trigonal CsTa(PO4)2 (space group P-3, no. 147) | r²SCAN | energy of formation: -2.7 eV per atom
Bi4NiCoO8 (space group P4/n) | r²SCAN | energy of formation: -1.2 eV per atom
SrHfO3 (space group R-3) | r²SCAN | energy of formation: -3.6 eV per atom [experiment: SrHfO3 (monoclinic): formation enthalpy = -1827 kJ/mol]
PbCl2-type barium bromide chloride | r²SCAN+rVV10 | energy of formation: -2.8 eV per atom
trigonal Mg2SCl2 (space group P-3m1, no. 164) | r²SCAN+rVV10 | energy of formation: -2.0 eV per atom
Si2H6S (space group I41md) | r²SCAN+D4 | energy of formation: -0.1 eV per atom
monoclinic KIr(PO4)2 (space group C2/m, no. 12) | r²SCAN | energy of formation: -1.9 eV per atom
Nb2CH (space group P3m1) | r²SCAN | energy of formation: -0.6 eV per atom
PbGeMo2S6 (space group Pc) | r²SCAN+rVV10 | energy of formation: -0.8 eV per atom
monoclinic Sr2InIrO6 (space group C2/m, no. 12) | r²SCAN | energy of formation: -2.1 eV per atom
orthorhombic LiFeO(SO4) (space group Pnma, no. 62) | r²SCAN+U | energy of formation: -1.8 eV per atom
orthorhombic NdTlSb2 (space group Pmmn, no. 59), no spin | r²SCAN+rVV10 | energy of formation: -0.7 eV per atom
Li2CuNbO4 (space group Cmcm), no spin | r²SCAN | energy of formation: -2.2 eV per atom
orthorhombic Cs2La3Bi3F20 (space group Fmm2, no. 42) | HSE06 | energy of formation: -3.3 eV per atom
norsethite barium magnesium carbonate (space group R-3c, no. 167) | PBE0 | energy of formation: -2.3 eV per atom [experiment: formation enthalpy = -2351 kJ/mol (298.15 K, temperature dependence of the solubility product)]
monoclinic LiGaI3 (space group P21/m, no. 11) | PBE | energy of formation: -0.8 eV per atom
monoclinic Bi2TeO6 (space group P21/c, no. 14) | PBE | energy of formation: -1.1 eV per atom
rock salt zirconium monoarsenide | PBE | energy of formation: -1.1 eV per atom
Eu2Bi2S5 (space group P-3m1) | r²SCAN+D3 | energy of formation: -1.3 eV per atom
cubic CaLaCdPb (space group F-43m, no. 216) | r²SCAN | energy of formation: -0.6 eV per atom
K2PdBr6 (space group Fm-3m) | PBE | energy of formation: -1.0 eV per atom
monoclinic MgPdBr6 (space group C2, no. 5) | r²SCAN+rVV10 | energy of formation: -0.8 eV per atom
orthorhombic silver(III) oxide (space group Fdd2, no. 43) | r²SCAN | energy of formation: 0.0 eV per atom [experiment: formation enthalpy = 33.9 kJ/mol (298 K)]
hexagonal BaSn2 (space group P63/mmc, no. 194) | r²SCAN | energy of formation: -0.7 eV per atom